First-principles data

CdHgO<sub>2</sub> (R3m, no. 160) was studied in PBEsol, where its average volume per atom equals 17.0 Å³ per atom. In the lab, CdHgO2 (C2/m) shows a volume of 15.04 Å³/atom (diffraction).
Ni6SbTe2 (I4mm) was studied in PBEsol, where its cell length a equals 3.763 Å, its c lattice constant equals 18.84 Å, its calculated density equals 9.078 g/cm3 and its mean nearest-neighbor separation equals 2.521 Å.
Within revTPSS, tungsten triselenide (P4/ncc, no. 130) is found to have a m<sub>h</sub>* (harmonic average over directions) of 1.027 m_e.
TiSc<sub>2</sub>PbO<sub>6</sub> (R32, no. 155) was studied in MACE-MPA-0 (machine-learned potential), where its lowest zone-center optical phonon frequency (negative if imaginary) equals -312.4 cm^-1.
Hg<sub>3</sub>Mg<sub>5</sub> (P6<sub>3</sub>/mcm, no. 193) (shear strain of +4.5% between the [1-100] and [11-20] directions) was studied in PBE, where its shearing stress (τ) equals 1.112 GPa.
Within LDA, Pt<sub>3</sub>VS<sub>8</sub> (P2/m, no. 10) (same cell size and shape as VPt<sub>3</sub>Se<sub>8</sub>) is found to have a net magnetic moment μ of 0.11 μB/atom.
Ni<sub>2</sub>Fe<sub>3</sub> (Immm, no. 71) was studied in r2SCAN (remark: doubtful: it includes the strain energy of another functional's geometry), where its ΔH<sub>f</sub> equals -0.03 eV per atom.
Within PBE, hexagonal tungsten monocarbide is found to have a ΔH<sub>f</sub> of -0.21 eV per atom. When it is measured, the formation enthalpy is -40.1 kJ/mol (at 298 K, by combustion calorimetry).
Within mBJ, GaBAs2 (R3m) (-1% biaxial strain in the (10-10) plane) is found to have a computed direct gap E<sub>g</sub>,dir of 0.721 eV.
Within PBEsol, InScO<sub>3</sub> (Cc, no. 9) (remark: doubtful) is found to have a m<sub>h</sub>* (harmonic average over directions) of 2.265 m_e.
Within r2SCAN, Ru<sub>2</sub>Mo<sub>2</sub>CP<sub>3</sub> (P3m1, no. 156) (+2.25% equibiaxial strain in (0001)) is found to have a cell length a of 3.290 Å, a c lattice constant of 11.59 Å, a calculated density of 7.628 g/cm3, a mean nearest-neighbor separation of 2.348 Å, a minimum distance from Ru to its nearest neighbors of 2.313 Å and a distance from Ru to its farthest first-shell neighbor of 2.384 Å.
Cd<sub>2</sub>Sc (I4<sub>1</sub>/amd, no. 141) (same cell size and shape as ScZn<sub>2</sub>) was studied in PBE, where its DOS within ~0.4 eV of E<sub>F</sub> equals 0.688 states/eV per atom.
Within optB88-vdW, PbSn<sub>3</sub>Se<sub>2</sub>Te<sub>2</sub> (I4/mmm, no. 139) (+3% equibiaxial strain in (001)) is found to have a strain energy E<sub>s</sub> of 19.92 meV/atom and an avg. in-plane stress (+ = tension) of 3.071 GPa.
zinc-blende ZnSe (F-43m, no. 216) (-0.75% equibiaxial strain in (110)) was studied in PET-OMAD-S (machine-learned potential), where its strain energy E<sub>s</sub> equals 0.916 meV/atom and its avg. in-plane stress (+ = tension) equals -0.888 GPa.
Within rev-vdW-DF2, VWSeTe<sub>3</sub> (P3m1, no. 156) is found to have an average volume per atom of 24.0 Å³ per atom.
zirconium oxide sulfide (F-43m, no. 216) (same cell size and shape as CeOS) was studied in HSE06, where its computed band gap E<sub>g</sub> equals 2.14 eV.
VSSe (P-3m1, no. 164) was studied in PBE+D3(BJ), where its average volume per atom equals 17.9 Å³ per atom.
Within PBE, Ga<sub>3</sub>Sc<sub>3</sub>YN<sub>7</sub> (R3m, no. 160) is found to have a computed band gap E<sub>g</sub> of 0.55 eV.
ZrO2 (P42/nmc) (-0.5% biaxial strain in the (001) plane) was studied in GW (G₀W₀@PBE), where its computed band gap E<sub>g</sub> equals 5.62 eV. In experiments on unstrained ZrO2 (tetragonal, P42/nmc), the band gap is 5.8 eV.
Ga<sub>4</sub>NPSb<sub>2</sub> (R3m, no. 160) (under 1 GPa) was studied in optB88-vdW, where its DOS within ~0.2 eV of E<sub>F</sub> equals 0.153 states/eV per atom.
Within PBEsol, TaMoC2 (P4/mmm) is found to have a lowest zone-center optical phonon frequency (negative if imaginary) of 144.7 cm^-1.
Within LAK, TiSi (Cmmm) (+3% biaxial strain in the (001) plane) is found to have a DOS within ~0.2 eV of E<sub>F</sub> of 0.558 states/eV per atom and an avg. in-plane stress (+ = tension) of 5.997 GPa.
A 2D sheet of cobaltous chloride (+1.5% uniaxial strain along the shortest lattice vector) was studied in SevenNet-0 (machine-learned potential), where its strain energy E<sub>s</sub> equals 0.906 meV/atom and its uniaxial stress (tension positive) equals 0.535 N/m.
Within LDA, Mo<sub>3</sub>WTe<sub>8</sub> (Pmm2, no. 25) is found to have a m<sub>h</sub>* (harmonic average over directions) of 1.501 m_e.